{"compound": "Th2Ga", "space_group": "I4/mcm", "method": "r2SCAN", "cell volume per atom [Å3/atom]": 27.7, "experiment": "volume = 27.75 Å³/atom (diffraction)"}
{"compound": "GeN8Sn5", "space_group": "#6", "method": "PET-OMAD-S+D3(BJ) (machine-learned potential)", "lowest zone-centre optic mode frequency (negative when imaginary) [cm-1]": -148.2}